When LuBeCrO4 (Pnma) is calculated with r²SCAN, the formation energy is -3.11 eV per atom.
We ran r2SCAN, Reuss's bound at 300 K on AlRhO3 (P63/mmc, hexagonal) and found that its Reuss bulk modulus at 300 K by r2SCAN is 234.9 GPa.
We ran HSE06 on Ba3BO4F (I4/mcm, tetragonal) and found that its calculated band gap is 4.92 eV.
We ran r²SCAN on SrB2O4 (C2, monoclinic) and found that its volume is 12.3 Å³ per atom. Measurements on SrB2O4 (Pbcn) find a volume of 12.26 Å³/atom (293 K, diffraction).
When ordered K0.5Li0.5C6 (P6/mmm, hexagonal) (spin-orbit: if heavy) is calculated with isotropic Eliashberg theory in r2SCAN, the superconducting temperature by isotropic Eliashberg theory in r2SCAN, with any correction for spin-orbit coupling is 5.4 K.
We ran r2SCAN+rVV10 on the (010) surface plane of Cd3Se2S (Cc, monoclinic) and found that its surface energy is 0.52 J/m².
When OsAl2 (P6222, hexagonal) is calculated with r²SCAN, the density is 9.76 g/cm³ and the cohesive energy is 5.71 eV/atom.
When pyrochlore TlTaO3 is calculated with r²SCAN, the volume is 15.2 Å³ per atom.